First-principles data

We ran GFN1-xTB (tight binding) on SnSi₄C₅ [R3m, No. 160] (uniaxial strain ε = -0.8% along [0001]) and found that its hole mass (harmonic mean over directions) is 1.184 m_e, its energy relative to the unstrained cell is 0.943 meV/atom and its uniaxial stress, positive in tension is -3.240 GPa.
When a nanosheet of Sb₂STe₂ (+2.25% equibiaxial in-plane strain) is calculated with PBE+D3, the lowest optical phonon at the zone centre (negative if imaginary) is 21.62 cm⁻¹.
When PbTiO3 [Amm2] is calculated with DFT-PBE, the hole mass (harmonic mean over directions) is 0.506 m_e.
When InGaAlAs₃ [P3m1, No. 156] is calculated with optB88-vdW, the volume is 25.8 Å³/atom.
When rock-salt LiCl [Fm-3m] (-2% biaxial strain in the (001) plane) is calculated with DFT-PBE, the volume is 16.7 Å³/atom. In experiments on unstrained LiCl (Fm-3m), the volume is 17.00 Å³/atom (diffraction).
When Hf₄N₃ [I4/mmm, No. 139] (uniaxial strain ε = -1.5% along [001]) is calculated with PET-OMat-S (machine-learned potential), the volume is 13.2 Å³/atom.
When AgAlMo₂O₈ [P2, No. 3] is calculated with DFT-PBE, the volume is 11.5 Å³/atom.
When Fe₂AlB₂ MAB phase (under biaxial strain of +1% in the (100) plane) is calculated with SevenNet-l3i5 (machine-learned potential), the volume is 9.3 Å³/atom. In experiments on unstrained Fe2AlB2 (Cmmm), the volume is 9.28 Å³/atom (diffraction).
When VTaO4 [P-4m2] is calculated with DFT-PBE, the largest spin moment on one atom is 1.833 μB.
We ran Stillinger-Weber (force field) on a nanosheet of MoSeTe and found that its mean in-plane Young's modulus of the sheet is 88.77 N/m.
We ran PET-OMat-S (machine-learned potential) on Rh2Au2CTe [P4mm] (remark: doubtful: it includes the strain energy of another functional's geometry) and found that its formation energy is 0.63 eV/atom.
We ran DFT-r2SCAN on Hf₂ZrO₆ [I4/mmm, No. 139] (4 GPa) and found that its mean electron effective mass is 1.02 m_e.